Calculated properties

At the LDA level, MgZnS2 (R-3m) (remark: without LO-TO splitting) shows a top optical phonon of 470 cm-1.
According to rVV10, PtSnSeS2 (C2/m) has a hole mass (harmonic mean over directions) of 1.010 m_e, a shear modulus (Hill average) of 11.41 GPa, a Young's modulus (Hill average) of 30.53 GPa and a Poisson's ratio (Hill average) of 0.338.
According to GGA-PBEsol, NbO10P2Sb (P4mm, No. 99) has a volume of 11.7 Å³/atom.
According to rSCAN, AgScYZn (F-43m, No. 216) has a volume of 21.3 Å³/atom.
At the r²SCAN level, PdPt3S4 (Fmmm, No. 69) shows a longitudinal speed of sound in a polycrystal of 4.420 km/s, a transverse speed of sound in a polycrystal of 1.873 km/s and an elastic Debye temperature of 237.4 K.
According to r²SCAN, BIn4P4Sb (R3m, No. 160) (pressure: 3 GPa) (remark: doubtful) has a density of states within about 0.2 eV of the Fermi level of 0.084 states/eV per atom.
According to HSE, Ag2GeS2Te (Cmc21, No. 36) (+3% [010]/[001] shear strain) has a theoretical band gap of 1.41 eV.
At the r²SCAN+D3(BJ) level, BiK2S4Y (P2/m, No. 10) (remark: without LO-TO splitting) shows a top optical phonon of 272 cm-1.
According to r²SCAN, GeSi11 (P-4m2) has a lattice constant a of 3.859 Å, a lattice constant c of 16.36 Å, a density of 2.600 g/cm³ and a mean distance to the nearest neighbour of 2.360 Å.
At the r²SCAN level, lithium thioindate (I4/mcm, No. 140) shows a volume of 20.8 Å³/atom. As measured, LiInS2 (Pna21) has a volume of 22.43 Å³/atom (diffraction).
At the WC level, As3Ga4N (P-43m, No. 215) shows a density of states within about 0.4 eV of the Fermi level of 0.172 states/eV per atom.
According to r²SCAN+SOC, HfZr3C2N2 (Cmmm) has an energy of formation of -1.57 eV/atom.
At the LAK level, BaNiO3 (Pm-3m) (remark: doubtful) shows a net moment of 0.27 μB/atom.
According to r²SCAN, Ag3ScCl6 (R-3) (remark: doubtful) has a mean electron mass of 1.98 m_e.
At the TPSS level, BiNi2 (Fd-3m, No. 227) shows a net moment of 0.25 μB/atom.
At the LDA level, Al2AsSb (R-3m) shows a lowest optical phonon at the zone centre (negative if imaginary) of 97.16 cm⁻¹.
According to GGA-PBEsol, Al3Ga2N3P2 (R3m, No. 160) (pressure: 2.5 GPa) has a theoretical band gap of 0.00 eV.
At the mBEEF level, Br5IInLaNa2 (P1, No. 1) (remark: doubtful: it includes the strain energy of another functional's geometry) shows an energy of formation of -1.76 eV/atom.
At the GGA-PBEsol level, Ag2PdY3 (P4/mmm, No. 123) shows a density of states within about 0.2 eV of the Fermi level of 0.720 states/eV per atom, a shear modulus (Hill average) of 30.73 GPa, a Young's modulus (Hill average) of 82.06 GPa, an elastic constant C11 of 116.3 GPa, an elastic constant C12 of 69.14 GPa and an elastic constant C13 of 64.97 GPa.
According to HSE, Ag2FePbS4 (Fmm2, No. 42) has a theoretical band gap of 0.00 eV.
According to GGA-PBEsol, AgPtY2 (P4/mmm, No. 123) has a density of states within about 0.2 eV of the Fermi level of 0.689 states/eV per atom, a mean Fermi velocity of 5.567 10⁵ m/s, a shear modulus (Hill average) of 31.94 GPa, a Young's modulus (Hill average) of 86.14 GPa, an elastic constant C11 of 133.1 GPa and an elastic constant C12 of 80.88 GPa.
At the GGA-PBEsol level, AsLa2NbO8 (I-4m2, No. 119) shows a volume of 15.5 Å³/atom.
According to r²SCAN, Sr2PtAu3 (R-3m) has an energy of formation of -0.71 eV/atom.
According to GGA-PBEsol, Ge2LaMnPd (I-4m2, No. 119) (+2% equibiaxial strain in (110), other strain components zero) has a net moment of 0.75 μB/atom.
According to SCAN, Nb2W3C2N3 (P-6m2) has a volume of 10.6 Å³/atom.
At the optPBE-vdW level, PbS2Zn (Pmn21, No. 31) shows a hole mass (harmonic mean over directions) of 0.899 m_e.
At the GGA-PBEsol level, CTi2Zr (C2/m, No. 12) (remark: doubtful) shows a mean Fermi velocity of 2.373 10⁵ m/s.
At the vdW-DF2 level, Mg2RuSn (P63/mmc, No. 194) shows a volume of 20.8 Å³/atom.
According to GGA-PBEsol, cadmium diarsenide (I4122, No. 98) (-3% equibiaxial strain in (001), other strain components zero) has an energy relative to the unstrained cell of 14.38 meV/atom and a mean in-plane stress, positive in tension of -3.126 GPa.
According to r²SCAN, PbTi2SnO6 (Amm2) (+1.2% biaxial strain in the (001) plane) (remark: without LO-TO splitting) has a top optical phonon of 835 cm-1.
At the RPA@r²SCAN level, BaCaLaNbO6 (Cm, No. 8) shows an energy of formation of -3.20 eV/atom.
At the LDA level, BeLiVO4 (I-4) shows a lowest optical phonon at the zone centre (negative if imaginary) of 223.9 cm⁻¹, a mean electronic relative permittivity of 3.618, a long-wavelength refractive index (mean over directions) of 1.902 and a birefringence (extraordinary less ordinary index) of -0.016.